Computed values

[optB88-vdW] Pt₂Si₃ [No. 194]: density of electronic states g(E) within roughly 0.2 eV on either side of the Fermi level = 0.312 states/eV per atom
[DFT (PBEsol)] hcp lutetium(0001) surface, d_slab = 5.5 Å: density of electronic states g(E) within roughly 0.2 eV on either side of the Fermi level = 2.770 states/eV per atom
[DFT (PBE)] InZrCN, (110) film, about 9 Å thick (on the ordered crystal's own axes), with Ga for the outermost In: density of electronic states g(E) within roughly 0.2 eV on either side of the Fermi level = 0.256 states/eV per atom
[rVV10+SOC] D022 NbAl3 [I4/mmm], (100) surface, 3.8 Å film: density of electronic states g(E) within roughly 0.2 eV on either side of the Fermi level = 0.985 states/eV per atom
[DFT (PBE)] Co₂MnNi(110) surface [No. 25], d_slab = 8.2 Å: density of electronic states g(E) within roughly 0.2 eV on either side of the Fermi level = 1.234 states/eV per atom, spin polarization near E_F = -41.39 %, largest on-site spin moment = 3.524 μB
[DFT (PBEsol)] MoSi₂Ti(100) surface [No. 31], d_slab = 7.9 Å: density of electronic states g(E) within roughly 0.2 eV on either side of the Fermi level = 0.724 states/eV per atom
[r2SCAN+D3(BJ)+SOC] dibarium nitride (Ba₂N) [No. 166], (112̄0) facet, d_slab = 10.1 Å: density of electronic states g(E) within roughly 0.2 eV on either side of the Fermi level = 0.413 states/eV per atom
[DFT (PBEsol)] InSn(101̄0) surface [No. 194], d_slab = 15.9 Å: density of electronic states g(E) within roughly 0.2 eV on either side of the Fermi level = 0.575 states/eV per atom
[DFT (PBEsol)] AgMo(010) surface [No. 11], d_slab = 12.3 Å: density of electronic states g(E) within roughly 0.2 eV on either side of the Fermi level = 0.712 states/eV per atom
[revPBE] molybdenum tetraboride (MoB₄) [No. 71], (110) facet, d_slab = 7.6 Å: density of electronic states g(E) within roughly 0.2 eV on either side of the Fermi level = 0.261 states/eV per atom
[DFT (PBEsol)] O'3-sodium nickel oxide [No. 12]: density of electronic states g(E) within roughly 0.2 eV on either side of the Fermi level = 0.251 states/eV per atom, mean magnitude of the group velocity on the Fermi surface = 1.375 10⁵ m/s, spin polarization near E_F = 87.06 %, largest on-site spin moment = 0.701 μB; vs measured: ordered moment 1 μB (monoclinic Jahn-Teller distorted layered structure, powder, for Ni, neutron diffraction)
[DFT (PBEsol)] FeNi(001) surface [No. 12], d_slab = 8.5 Å: density of electronic states g(E) within roughly 0.2 eV on either side of the Fermi level = 0.910 states/eV per atom, spin polarization near E_F = -62.45 %, largest on-site spin moment = 2.870 μB